Simulation summary

Formula	Symmetry	Case	measured	Method	Remark	Result
YSc2In2N5	R-3m	+1.6% biaxial strain in the (0001) plane, other dimensions held	-	PBEsol	-	mean nearest-neighbor separation 2.317 Å; shortest Y nearest-neighbour distance 2.395 Å; d_max from Y to its first coordination shell 2.395 Å
rhombohedral GeSb2Te4	-	-	-	LDA	-	average volume per atom 29 Å3/atom
monoclinic MoSeTe	Pm	+1.6% equibiaxial strain in (001), other strain components zero	-	vdW-DF-C09	-	computed E_g 0.5 eV
monoclinic ZrVC2	C2/m	+1.6% [100] uniaxial strain	-	r²SCAN+rVV10	-	computed E_g 0.0 eV
tetragonal YScN2	P4/mmm	-	-	PBE	-	K_0 174 GPa
orthorhombic ordered W0.5Mo0.5	Cmmm	-	-	PBE	-	D(E) averaged from about 0.2 eV below to about 0.2 eV above E_F 0.542 states/eV per atom
K4CdP2	R-3m	-	-	HSE06@PBE	-	computed smallest valence-to-conduction band gap at the same k-point 1.550 eV
CuPt-ordered GaP0.5As0.5	R3m	-	-	PET-MAD-S 1.6 (machine-learned potential)	-	average volume per atom 21 Å3/atom
monoclinic CoPt2NiGe4	Pm	-	-	SevenNet-l3i5 (machine-learned potential)	-	minimum optical phonon frequency ω_min at the Γ point (imaginary modes negative) 64.57 cm-1
rhombohedral ordered Mg1.5Zn0.5SnO4	R-3m	-	-	HSE06	-	computed smallest valence-to-conduction band gap at the same k-point 3.061 eV
orthorhombic PbTiO2Se	Pmm2	-	-	LDA+U	-	computed E_g 0.0 eV
cubic BaZrO3	-	+1% (110) biaxial strain	unstrained BaZrO3 (Pm-3m): volume = 14.73 Å³/atom (diffraction)	PBE	-	average volume per atom 15 Å3/atom
tetragonal ordered AlAs0.25Sb0.75	I-42m	+1.2% (001) biaxial strain	-	PET-OMAD-S (machine-learned potential)	-	strain energy E_s 2.034 meV atom⁻¹; average in-plane normal stress (+ tensile, − compressive) 0.964 GPa
trigonal BaAg2S2	P-3m1	-	volume = 23.97 Å³/atom (diffraction)	PBE+D3(BJ)	-	average volume per atom 24 Å3/atom
HfZrMoN3	I4mm	-	-	PBEsol	-	computed E_g 0.0 eV
orthorhombic BaBr2	-	-	-	PBE	-	m_e* 0.67 mₑ
Ge2Sb2S5	Cm	-	-	PBE	-	enthalpy of formation -0.2 eV per atom
hexagonal BaHfSi3O9	P-6c2	+1.6% (0001) biaxial strain	-	PBEsol	-	computed E_g 4.6 eV
monoclinic ordered In0.5Ga0.5P0.5As0.5	Pm	-	-	HSE06@PBE	-	computed E_g 1.0 eV
TiTaW2Mo4	R-3m	+0.5% biaxial strain in the (0001) plane	-	SevenNet-0 (machine-learned potential)	-	average volume per atom 16 Å3/atom
monoclinic ordered Mg0.375Zn0.625Te	Pm	-	-	HSE06@PBE	-	computed E_g 2.3 eV
CoCl2	-	sheet, +1.5% uniaxial strain along the shortest lattice vector, other dimensions fixed	-	r2SCAN	-	net magnetization 1.0 μB/atom
tetragonal LiCl	I4/mmm	-	-	rev-vdW-DF2	-	elastic stiffness constant C11 71.18 GPa; elastic stiffness constant C12 11.97 GPa; elastic stiffness constant C13 0.30 GPa; elastic stiffness constant C33 16.53 GPa; elastic stiffness constant C44 -3.77 GPa
hexagonal CaAlGe	P-6m2	-	-	r2SCAN	doubtful: the smearing may have much effect on the result	minimum optical phonon frequency ω_min at the Γ point (imaginary modes negative) 53.62 cm-1
monoclinic ordered In0.5Ga1.5O3	Pc	constrained to the Al3InO6 lattice	In0.5Ga1.5O3 (alloy, monoclinic beta-Ga2O3 type (dominant), C2/m): band gap = 4.55 eV (film)	LDA	-	computed smallest valence-to-conduction band gap at the same k-point 2.799 eV
rhombohedral CsGa7	R-3m	+2% axial strain along [0001] at fixed cross-section	-	r2SCAN	-	D(E) averaged from about 0.4 eV below to about 0.4 eV above E_F 0.192 states/eV per atom; strain energy E_s 1.980 meV atom⁻¹; uniaxial stress (tension positive) 1.673 GPa
rhombohedral CdSnO3	R32	+1.5% (0001) biaxial strain	-	r2SCAN	-	m_e* 0.18 mₑ
trigonal AlVC2	P3m1	-	-	PBEsol	-	D(E) averaged from about 0.2 eV below to about 0.2 eV above E_F 0.273 states/eV per atom
Cs2Ge2Br3I3	Pmmm	-	-	MACE-MPA-0 (machine-learned potential)	-	average volume per atom 40 Å3/atom
CuCoNi2Al4	Pmmm	-2% uniaxial strain along [010]	-	PBEsol	-	D(E) averaged from about 0.2 eV below to about 0.2 eV above E_F 0.471 states/eV per atom; strain energy E_s 1.793 meV atom⁻¹; uniaxial stress (tension positive) -2.232 GPa
RhAl	P3m1	-	-	r2SCAN	-	D(E) averaged from about 0.2 eV below to about 0.2 eV above E_F 0.658 states/eV per atom; avg. Fermi velocity v_F 4.919 10⁵ m/s
tetragonal ordered Sn0.5Ge0.5O2	I-4m2	+1.2% [001] uniaxial strain	-	rigid-ion Morse (force field)	-	minimum optical phonon frequency ω_min at the Γ point (imaginary modes negative) 195.0 cm-1